Simulation summary

Ti2NbCu2Zn2 in C2/m by r2SCAN -> cell volume per atom 14.6 Å^3/atom
RuTeSe in P21/c by r2SCAN -> cell volume per atom 20.7 Å^3/atom
MoCo2Rh in Amm2 by r2SCAN -> cell volume per atom 12.6 Å^3/atom
Sc2Ni2Zn3 in C2/m by r2SCAN -> cell volume per atom 15.3 Å^3/atom
C26H32N4O8Zn in P-1 by r²SCAN+rVV10 -> cell volume per atom 8.6 Å^3/atom
Mn2Ga2S5 in P-3m1 by r²SCAN+rVV10 -> cell volume per atom 19.7 Å^3/atom
La3GdO in Pm-3m by r²SCAN+rVV10 -> cell volume per atom 27.7 Å^3/atom
Sr2Pb2DyCu3O8 in P4/mmm by r²SCAN+U -> cell volume per atom 14.3 Å^3/atom
Hf3TiFe8 in R3m by r2SCAN -> cell volume per atom 14.2 Å^3/atom
Fr3GeS3 in C2/m by r²SCAN+rVV10 -> cell volume per atom 36.2 Å^3/atom
CePdIn in P-62m by r2SCAN -> cell volume per atom 23.4 Å^3/atom; vs lab value: volume 22.95 Å³/atom (293 K, diffraction)
Cs3Sc2CrSe6 in C2/m by r²SCAN+rVV10 -> cell volume per atom 27.8 Å^3/atom